Task: estimate the r2SCAN meta-GGA result for a (100) slab of Ag₂InGaTe₄ in I4̄2m, no. 121 (6.3 Å thick layer).
Answer: computed smallest direct gap 1.214 eV
As measured, AgGa0.5In0.5Te2 (alloy, I-42d) has a band gap of 1.14 eV (film, optical absorption).

Q: What does r2SCAN meta-GGA give for a (100) slab of La₂YNi₂B₂N₃ in I4/mmm, no. 139 (3.6 Å thick layer)?
A: The work function is 2.69 eV.